DFT results

HISS predicts that CoSnO2 (P63/mmc) has a volume of 12 Å^3/atom. HSE06 predicts that NbWMoC3 (Amm2) has a volume of 11 Å^3/atom. r2SCAN+SOC gives Sc2AuGa3 (P3m1) a volume of 18 Å^3/atom. PBEsol predicts that AgSn (Pmma) has a volume of 21 Å^3/atom. r2SCAN gives Sc2ZrRu3Si3 (Amm2) a volume of 16 Å^3/atom. HSE12s predicts that Ti6Si2C (P-62m) has a volume of 14 Å^3/atom. AFQMC gives GaAs a volume of 23 Å^3/atom. As measured, it has a volume of 22.59 Å³/atom (diffraction). LDA predicts that Li3LaAs2 (P-3m1) has a volume of 18 Å^3/atom. PBEsol predicts that Nb3WC2N2 (Pmm2) has a volume of 11 Å^3/atom. r2SCAN gives NaLa2FeO6 (R-3) a volume of 12 Å^3/atom. PBEsol predicts that K2RbBiF6 (R3) (biaxially strained by +3% in the (11-20) plane) has a volume of 21 Å^3/atom. HSE06 predicts that VTiTaC3 (C2) has a volume of 10 Å^3/atom. HSE06 gives Ru2AlSi2 (P-3m1) a volume of 14 Å^3/atom. optPBE-vdW gives TiWC (P31m) a volume of 13 Å^3/atom. PBEsol predicts that ZrAuGa (F-43m) (+0.75% [001] uniaxial strain) has a volume of 20 Å^3/atom. HSE06 gives Cs2SrF4 (I4/mmm) (biaxially strained by -1% in the (001) plane) a volume of 24 Å^3/atom. r2SCAN predicts that LiSr2AgO4 (P4/mmm) (+1.5% [001] uniaxial strain) has a volume of 14 Å^3/atom. PBEsol+D3 predicts that BaLuO6Br (P312) has a volume of 16 Å^3/atom. r2SCAN gives Sc3InAl2N6 (P3m1) a volume of 11 Å^3/atom. PBEsol gives MgRuPtAl (F-43m) a volume of 14 Å^3/atom. HSE06 predicts that Ir5Ni (P4/mmm) has a volume of 13 Å^3/atom. rVV10 predicts that Hf2TiSe3S3 (P1) has a volume of 23 Å^3/atom. HSE06 gives Sc4NSe3 (Cmmm) a volume of 18 Å^3/atom. WC gives Sc2C (P-3m1) (biaxially strained by -1% in the (0001) plane) a volume of 17 Å^3/atom.